DFT results

PbFe₂TiO₆ (R3, no. 146), +0.5% biaxial strain parallel to (0001) | PBE+U | calculated band gap Eg 1.57 eV
beta-GaS (P63/mmc), on the lattice of GaSe | PBE+D3(BJ) | calculated band gap Eg 0.88 eV [experiment: unstrained GaS (P63/mmc): band gap = 2.5 eV]
Sb₂OSe₂ (P4/nmm, no. 129) | HSE06 (remark: doubtful: the gap is so narrow that the bands may be crossed or inverted) | calculated band gap Eg 0.12 eV
Li2CdGeO4 (C2/m), on the lattice of Li2ZnGeO4 | HSE06@PBE | calculated band gap Eg 3.96 eV
WMoS₂Te₂ (P3m1, no. 156) | HSE06@PBE | calculated band gap Eg 0.79 eV
ordered ReSe₀.₅S₁.₅, freestanding sheet | LDA | calculated band gap Eg 0.00 eV
Ag₃In₃Sn₂ (Pmm2, no. 25) | r²SCAN | calculated band gap Eg 0.00 eV
Li₂TaNbO₆ (R3̄, no. 148), [112̄0], [11̄00] shear strain component = +2.25% | PBE (remark: doubtful: the k-points may have missed a band edge, or a crossing of bands) | calculated band gap Eg 2.78 eV
Zn₂HfSnO₆ (R3, no. 146), ε = +1% along [112̄0], all other strain components zero | PBEsol | calculated band gap Eg 2.56 eV
clinoenstatite (MgSiO3) (P21/c) | HSE06 | calculated band gap Eg 6.62 eV [experiment: MgSiO3 (enstatite, Pbca): band gap = 8.8 eV (300 K, normal-incidence specular reflectance)]
KLiH₂S₂ (P4̄m2, no. 115) | GW (G₀W₀@LDA) | calculated band gap Eg 4.95 eV
PtBiSb (R3), -0.5% biaxial strain in the (0001) plane | PBEsol | calculated band gap Eg 0.00 eV
Ag2GeO3 (Cmc21) | PBE+D3 | calculated band gap Eg 0.00 eV [experiment: Ag2GeO3 (phase not stated): band gap = 1.8 eV]
Mg₂GeSiO₆ (R3, no. 146) | HSE06@PBE | calculated band gap Eg 6.20 eV
GeBi₄Te₇ (P3̄m1, no. 164), uniaxial [112̄0] strain of +3.6% | PBE | calculated band gap Eg 0.28 eV [experiment: unstrained GeBi4Te7 (P-3m1): band gap = 0.22 eV (0 K)]
SnO₂ (P4₂/nmc, no. 137) | RPBE | calculated band gap Eg 0.77 eV [experiment: SnO2 (P42/mnm): band gap = 3.54 eV]
HTaO3 (R-3) | PBE0@PBE | calculated band gap Eg 5.13 eV [experiment: HTaO3 (phase not stated): optical gap = 4.7 eV (powder, described as N-doped, UV-vis diffuse reflectance)]
ordered Zr₀.₅Ti₀.₅Si₂ (F222, no. 22), [010], [100] shear strain component = +3.38% | AM05 | calculated band gap Eg 0.00 eV
TiW₃CN₃ (P3m1, no. 156) | PBEsol | calculated band gap Eg 0.00 eV
PbSi₃C₂Ge₂ (Cmm2, no. 35), uniaxial [001] strain of -2% | r2SCAN+rVV10 | calculated band gap Eg 0.00 eV
AgPt₂SbO₄ (Immm, no. 71) | rSCAN | calculated band gap Eg 0.00 eV
α-SnCN₂H₅I₃ (Amm2, no. 38) | HSE06@PBE | calculated band gap Eg 1.27 eV
Sc₄InAlN₆ (C2/m, no. 12), uniaxial [001] strain of +2% | PBE0 | calculated band gap Eg 2.70 eV
calcite-type InBO3 (R-3c) | HSE06 | calculated band gap Eg 4.73 eV [experiment: band gap = 5.4 eV (powder)]
BiSbSeTe₂ (Cm, no. 8), uniaxial [100] strain of -2.4% | HSE06@PBE | calculated band gap Eg 0.36 eV
L12 Pt₃Zn (Pm3̄m, no. 221), uniaxial [001] strain of +2% | AM05 | calculated band gap Eg 0.00 eV
SrZrGe₂Si₂ (Imm2, no. 44) | PBEsol | calculated band gap Eg 0.00 eV
CoPtNiAl₃ (Amm2, no. 38) | PBEsol | calculated band gap Eg 0.00 eV
LaIr₃Si₂ (P6/mmm, no. 191), -3% equibiaxial strain in (0001), other strain components zero | rVV10 | calculated band gap Eg 0.00 eV
Mo₃TlTe₃ (P6₃/m, no. 176), uniaxial [112̄0] strain of +1.5% | PBEsol | calculated band gap Eg 0.00 eV
AgInFe₂Te₄ (I4̄2m, no. 121) | PBEsol | calculated band gap Eg 0.00 eV
CoCu (P6̄m2, no. 187), uniaxial [112̄0] strain of -1% | LDA | calculated band gap Eg 0.00 eV